Computed values

Compound, Symmetry, Theory, Result, observed
InMnVBr6, P312, r2SCAN, transverse speed of sound in a polycrystal 1.602 km/s; elastic Debye temperature 172.9 K, -
NaBe4As3, P4/mmm, PBEsol, elastic constant C11 151.5 GPa; elastic constant C12 3.61 GPa; elastic constant C13 18.36 GPa; elastic constant C33 77.84 GPa; elastic constant C44 -4.92 GPa, -
RbLi2BiBr3Cl3, P1, PET-OMat-S (machine-learned potential), highest zone-centre vibration of the computed cell 264.1 cm⁻¹; energy of mixing from RbLi2BiCl6 and RbLi2BiBr6 in the R-3 structure -1.137 meV/atom, -
rhombohedral ScInS2, "R3m, #160", HSE03, computed band gap 0.72 eV, -
Sc2AlGaN4, C2/m, HSE06, lowest optical phonon at the zone centre (negative if imaginary) 151.9 cm⁻¹, -
ZnCN2, R-3m, HSE06, computed band gap 3.41 eV, ZnCN2 (I-42d): band gap = 4.32 eV (indirect gap)
rhombohedral SrAu4P2, "R-3m, #166", SCAN, computed band gap 0.00 eV, -
Cd2MgZn3O6, P1, r2SCAN, hole mass (harmonic mean over directions) 0.564 m_e, -